First-principles data

Formula	Symmetry	Case	Theory	Remark	Result	experimental value
GeSi7	No. 160	-	DFT-LDA	-	average volume per atom 20.1 Å^3/atom	-
Fe2Pb	P63/mmc	-	DFT (PBEsol)	-	average volume per atom 15.1 Å^3/atom	-
TaWNi6	No. 187	under biaxial strain of -2.4% in the (0001) plane	DFT (r2SCAN)	-	out-of-plane strain ε⊥ for the (0001) orientation 1.684 %	-
rock-salt ScSb	-	-	revPBE	without LO-TO splitting	highest phonon wavenumber at q = 0 (without LO–TO splitting) 201 cm^-1	-
KLaO2	R-3m	+1.2% biaxial strain in the (10-10) plane	DFT (PBE)	-	energy difference ΔE with respect to the unstrained lattice 2.204 meV per atom; average of the two in-plane principal stresses (tension taken as positive) 1.516 GPa	-
WMoN2	No. 164	under biaxial strain of +2.4% in the (0001) plane	DFT (PBE)	-	out-of-plane strain ε⊥ for the (0001) orientation -1.408 %	-
HfNbTi2Si4	No. 47	-	DFT (PBEsol)	-	near-Fermi-level density of states (DOS, window half-width ≈ 0.2 eV) 0.568 states/eV per atom	-
rutile HfO2	P42/mnm	-	DFT (r2SCAN)	-	enthalpy of formation -3.89 eV atom⁻¹	HfO2 (phase not stated): formation enthalpy -271.1 kcal/mol (298 K)
SnGe5N8	R-3m	at 2 GPa	DFT-LDA	-	average volume per atom 10.2 Å^3/atom	-
Pb2ZrTiO6	I4/m	-1.6% biaxial strain in the (001) plane	DFT (PBEsol)	-	lattice parameter a 5.564 angstrom; unit cell dimension c 8.226 angstrom; density 8.470 g/cm3; avg. NN distance rNN 2.097 angstrom; shortest Zr–neighbor distance in the first coordination shell 2.066 angstrom; distance from zirconium to the furthest atom in its first coordination sphere 2.112 angstrom	-
Mg2NbO4	No. 74	in the unit cell of Mg2TiO4	DFT (PBE)	-	avg. NN distance rNN 1.965 angstrom; average nearest-neighbor distance at the 6-coordinate Nb site 2.067 angstrom	-
HfW2MoN4	No. 187	-	DFT (PBE)	-	calculated Eg 0.00 eV	-
CuZnGaSb2	Pmmm	-	DFT (PBEsol)	doubtful: it includes the strain energy of another functional's geometry	enthalpy of formation 0.20 eV atom⁻¹	-
Ga3AlO6	No. 8	-	DFT (PBEsol)	-	CBM effective mass 0.27 m₀	-
SrZnSn2O6	No. 146	-	DFT (PBEsol)	-	min. optical phonon freq. at Γ (imag. as negative) 120.9 cm^-1	-
Sn6SiO8	No. 186	under biaxial strain of -0.8% in the (0001) plane	SevenNet-l3i5 (machine-learned potential)	-	average volume per atom 18.9 Å^3/atom	unstrained Sn6SiO8 (P63mc): volume 18.77 Å³/atom (diffraction)
AlInGa2Sb4	P222	-	DFT (PBEsol)	doubtful	near-Fermi-level density of states (DOS, window half-width ≈ 0.2 eV) 0.398 states/eV per atom	-
SnSi3C4	No. 215	-1.6% uniaxial strain parallel to [111]	DFT (PBEsol)	-	CBM effective mass 0.51 m₀	-
Ti4C3N	No. 166	under biaxial strain of -0.75% in the (0001) plane	DFT (PBE)	-	out-of-plane strain ε⊥ for the (0001) orientation 0.375 %	-
SiGe	No. 44	-	DFT (PBE)	without LO-TO splitting	highest phonon wavenumber at q = 0 (without LO–TO splitting) 466 cm^-1	Si0.5Ge0.5 (diamond-type random alloy, Fd-3m): highest zone-centre phonon 490 cm⁻¹ (film, 300 K, Raman scattering)
BaHfSe2	R3m	-	DFT (PBE)	-	calculated Eg 0.00 eV	-
Hf4TaC5	No. 166	under biaxial strain of +1% in the (10-10) plane	DFT (PBEsol)	-	near-Fermi-level density of states (DOS, window half-width ≈ 0.2 eV) 0.212 states/eV per atom; energy difference ΔE with respect to the unstrained lattice 4.381 meV per atom; average of the two in-plane principal stresses (tension taken as positive) 5.869 GPa	-
Cu2InAlO4	No. 164	under biaxial strain of +1.5% in the (10-10) plane	SevenNet-l3i5 (machine-learned potential)	-	average volume per atom 12.3 Å^3/atom	-
MgCdNF	No. 187	P = 5 GPa	CHGNet 0.3.0 (machine-learned potential)	-	average volume per atom 14.1 Å^3/atom	-
Mg3P2	No. 224	-	DFT (PBE)	-	min. optical phonon freq. at Γ (imag. as negative) -27.29 cm^-1; extraordinary minus ordinary refractive index 0.000	-
ScNi5	P6/mmm	+2.4% biaxial strain in the (10-10) plane, other dimensions held	SevenNet-0 (machine-learned potential)	-	energy difference ΔE with respect to the unstrained lattice 17.63 meV per atom; average of the two in-plane principal stresses (tension taken as positive) 8.705 GPa	-
Tl2Ge2Cl3Br3	P-4m2	-	DFT (PBEsol)	-	density 5.137 g/cm3; avg. NN distance rNN 2.820 angstrom; lattice parameter a 5.258 angstrom; unit cell dimension c 10.52 angstrom; average nearest-neighbor distance at the 12-coordinate Tl site 3.719 angstrom	-
As4P3Cl3	Pc	+0.75% biaxial strain in the (001) plane	PBE+D3(BJ)	-	lattice parameter a 3.709 angstrom; unit-cell parameter b 10.04 angstrom; unit cell dimension c 13.25 angstrom; density 3.443 g/cm3; avg. NN distance rNN 2.310 angstrom; shortest Cl–neighbor distance in the first coordination shell 2.246 angstrom	-
InNbS4	No. 187	+1% uniaxial strain parallel to [11-20]	PBE+D3(BJ)	-	average transverse strain -0.427 %	-
Rb2Na4Fe2O5	No. 136	-	PBE+U	-	net spin moment 0.00 μB per atom	-
CaHgF3	No. 161	-	DFT (r2SCAN)	-	enthalpy of formation -2.79 eV atom⁻¹	-
PdNi2Si3	P4mm	-2% uniaxial strain along [100]	MACE-MPA-0 (machine-learned potential)	-	energy difference ΔE with respect to the unstrained lattice 0.854 meV per atom; σ (uniaxial, tension positive) -1.101 GPa	-